{"formula": "ZnV2O6", "sg": "I41/amd", "xc": "r2SCAN+U", "mean atomic volume [Å^3/atom]": 23.0, "experiment": "ZnV2O6 (C2): volume 11.07 Å³/atom (diffraction)"}
{"formula": "Ta2Be2CN2", "sg": "R-3m", "xc": "DFT-r2SCAN", "mean atomic volume [Å^3/atom]": 8.9}
{"formula": "TaNb2Au2", "sg": "I4/mmm", "case": "no spin", "xc": "DFT-r2SCAN", "mean atomic volume [Å^3/atom]": 17.7}
{"formula": "AgPb4O4Cl", "sg": "No. 85", "xc": "r2SCAN+rVV10", "mean atomic volume [Å^3/atom]": 20.8, "experiment": "volume 21.02 Å³/atom (diffraction)"}